Cs2SnI6 (Fm-3m) by PET-OMat-S (machine-learned potential) -> cell volume per atom 49 A^3/atom [experiment: volume 43.67 Å³/atom (293 K, diffraction)]
Cr3TaCN3 (P3m1) by r2SCAN -> cell volume per atom 9 A^3/atom
KAlTe2 (I4/mcm) by PET-MAD-S 1.6 (machine-learned potential) -> cell volume per atom 32 A^3/atom
KLi4TaO5 (P-1) by PBEsol -> cell volume per atom 11 A^3/atom
SiGeN2O (P2_1) by MACE-MPA-0+D3(BJ) (machine-learned potential) -> cell volume per atom 13 A^3/atom
MgZnO2 (Pmc21) by rigid-ion Morse (force field) -> cell volume per atom 12 A^3/atom
VNbC2 (P-6) by PET-OMAD-S (machine-learned potential) -> cell volume per atom 11 A^3/atom
θ-TaN by PBE -> cell volume per atom 11 A^3/atom [experiment: volume 10.78 Å³/atom (diffraction)]
Fe3Ni2 (C2/m) by PBE -> cell volume per atom 11 A^3/atom
In2SeS (P63mc) by MACE-MPA-0+D3(BJ) (machine-learned potential) -> cell volume per atom 29 A^3/atom
cubic CsHgCl3 (Pm-3m) by PBEsol (remark: doubtful) -> cell volume per atom 29 A^3/atom [experiment: volume 32.20 Å³/atom (diffraction)]
MoCoNiSi3 (R3m) by PBEsol -> cell volume per atom 13 A^3/atom
CeZnSbO (P4/nmm) by PET-OMat-S (machine-learned potential) -> cell volume per atom 21 A^3/atom
Na4AgAu3Te2Se2 (Fmm2) by PBEsol -> cell volume per atom 23 A^3/atom
ordered Sn0.5Ge0.5O2 (Cmmm) by PBE+D3 -> cell volume per atom 11 A^3/atom
Ta3Pb3Se4S2 (P321) by PBE -> cell volume per atom 24 A^3/atom
Ti2VMoSi8 (C222) by r2SCAN+rVV10 -> cell volume per atom 13 A^3/atom
In2Ga4PSb4As (Pm) by PBE -> cell volume per atom 29 A^3/atom
NaYAsBr (R3m) by LDA -> cell volume per atom 25 A^3/atom
YSb2O4Br (P4/mmm) by r2SCAN -> cell volume per atom 16 A^3/atom
HgMg4ZnS4Se2 (Cm) by r2SCAN -> cell volume per atom 24 A^3/atom
CdInGaS4 (Ama2) by PBEsol -> cell volume per atom 24 A^3/atom [experiment: CdInGaS4 (P3m1): volume 24.13 Å³/atom (diffraction)]
LiZn3 (P6_3/mmc) by PET-OMat-S (machine-learned potential) -> cell volume per atom 14 A^3/atom
CrMnAlSb (P2_1) by PET-OMat-S (machine-learned potential) -> cell volume per atom 16 A^3/atom